Crystal	Symmetry	Case	experimental value	Functional	Remark	Volume per atom [Å³ per atom]
Mo	-	ε_[111] = -1.2%, uniaxial	unstrained Mo (Im-3m): volume 15.59 Å³/atom (diffraction)	PET-OMAD-S (machine-learned potential)	-	15
Al4Te2SeS	P3m1	-	-	CHGNet 0.3.0+D3(BJ) (machine-learned potential)	-	25
orthorhombic Co2Fe2MnNi7	Pmmm, #47	biaxial ε∥ = -3%, (001) plane	-	PET-OMat-S (machine-learned potential)	-	11
Ga3AlP4	P3m1	-	-	PBE+D3	-	21
rhombohedral AsBGaSb	R3m, #160	-	-	revPBE	-	21
tetragonal AgO6ScTi2	I-42m, #121	-	-	PET-OMat-S (machine-learned potential)	-	11
GeSi4	R-3m	-	-	Tersoff (force field)	-	21
trigonal Co2Si6Zr	P-3m1, #164	biaxial ε∥ = +2%, (11-20) plane	-	DFT (PBEsol)	-	15
cubic Ag3Ta	Pm-3m, #221	-	-	DFT-LDA	-	17
orthorhombic Hg5S3SeTe	Imm2, #44	at p = 8 GPa	-	Stillinger-Weber (force field)	-	24
trigonal Al2BiP	P3m1, #156	-	-	DFT (PBEsol)	-	26
rhombohedral Al5N2P3	R3m, #160	-	-	MACE-MPA-0 (machine-learned potential)	-	16
orthorhombic Nb3Si4Ta3	Amm2, #38	biaxial ε∥ = -1.6%, (001) plane	-	PET-OMat-S (machine-learned potential)	-	16
hexagonal diamond Si	-	biaxial ε∥ = +3.6%, (0001) plane	unstrained Si (Fd-3m): volume 20.02 Å³/atom (298 K, diffraction)	DFT (PBEsol)	-	21
monoclinic MgO6V2	C2/m, #12	ε_[100] = -0.8%, uniaxial	unstrained MgO6V2 (C2/m): volume 11.28 Å³/atom (diffraction)	DFT (PBEsol)	-	13
cubic PdTiZn2	Fm-3m, #225	ε_[110] = +1.6%, uniaxial	-	DFT (PBEsol)	-	14
tetragonal O2SnZn	P4/nmm, #129	-	-	rev-vdW-DF2	-	15
hexagonal AuC6	P6/mmm, #191	-	-	GFN1-xTB (tight binding)	doubtful: it relaxed to a cell whose proportions differ from the given one's by over 8%	14
trigonal AlGaPSb	P3m1, #156	-	-	PBE+D3(BJ)	-	25
trigonal Ge6PbSi5	P3m1, #156	ε_[0001] = -1%, uniaxial	-	DFT (PBE)	-	23
monoclinic Ge4S2SeTe	Pm, #6	-	-	rev-vdW-DF2	-	24
rhombohedral AgAsClNi	R3m, #160	biaxial ε∥ = +0.8%, (0001) plane	-	DFT (PBE)	-	19
CuAu-I ordered InGaAs2	P-4m2	+2% uniaxial strain along [110]	-	PET-OMat-S (machine-learned potential)	-	27
orthorhombic Ge4NbTi	F222, #22	at p = 20 GPa	-	DFT (PBE)	-	15
trigonal Cd3S4Zn	P3m1, #156	-	-	DFT (PBEsol)	-	23
rhombohedral Mg5STe4	R3m, #160	-	-	DFT-LDA	-	31
rutile-type O2Zr	-	-	O2Zr (P21/c): volume 11.74 Å³/atom (diffraction)	MACE-MPA-0 (machine-learned potential)	-	13
SiGe	P-3m1	-4.5% uniaxial strain along [0001]	-	DFT (PBEsol)	-	21
NiCuAl2	P4/mmm	+1% uniaxial strain along [001]	-	PET-OMat-S (machine-learned potential)	-	13
cubic K3Sb	-	at p = 1 GPa	K3Sb (Fm-3m) at ambient pressure: volume 38.29 Å³/atom (diffraction)	DFT (PBEsol)	-	35
CsH2PO4	P21/m	-	volume 14.67 Å³/atom (diffraction)	DFT (PBE)	-	15
LaLuAl2O6	Pmma	-2.4% biaxial strain in the (010) plane	-	DFT (PBE)	-	10